First-principles data

Al₁₂Ti (Im-3, No. 204), (001) surface, 7.6 Å thick layer by DFT-LDA → electron work function 4.31 eV
WAs (I41md) by r2SCAN meta-GGA → length of lattice vector a 3.356 angstrom, cell parameter along the c axis 11.54 angstrom, theoretical density 13.22 g cm⁻³, mean NN distance 2.555 angstrom, min. internuclear distance 2.555 angstrom
AgO (P42/mmc) by r2SCAN meta-GGA → calculated band gap 0.00 eV [lab value: AgO (P21/c): band gap 1.1 eV (upper end of a quoted experimental range)]
WSnPtS₆ (C2, No. 5) by DFT-LDA → calculated band gap 0.40 eV
ordered Sn₀.₅Ge₀.₅Bi₂Te₄, 2D sheet by optB88-vdW → ionization potential 5.11 eV
GaCa₄P (P4/mmm, No. 123), neutral interstitial phosphorus, 24-atom host supercell by HSE12s → density of states N(E) averaged over approximately E_F ± 0.4 eV 0.298 states/eV per atom
HgAuS (C2/m, No. 12) by r2SCAN meta-GGA → incompressibility 32 GPa
GaCoRuTa (F-43m, No. 216), (110) surface, 6.4 Å thick layer by HSE06 hybrid DFT (remark: doubtful) → electron work function 4.48 eV
W₄VTa (P4/mmm, No. 123), (110) surface, 8.9 Å thick layer by r²SCAN+SOC → density of states N(E) averaged over approximately E_F ± 0.2 eV 0.674 states/eV per atom
Ru₉Zr₂HfC₃ (P-3m1, No. 164) by SevenNet-l3i5 (machine-learned potential) → aggregate shear-wave velocity V_S 2.686 km/s, elastic-constant Debye temperature T_D 376.0 K
half-Heusler PtTiGe (F-43m, No. 216), sodium substitutional on germanium, site fraction 1/8 by PET-OMat-S (machine-learned potential) → substitution energy 3.40 eV
Al₄AuSc₅ (P4/mmm, No. 123), (110) surface, 4.8 Å thick layer by HSE06 hybrid DFT → density of states N(E) averaged over approximately E_F ± 0.2 eV 0.638 states/eV per atom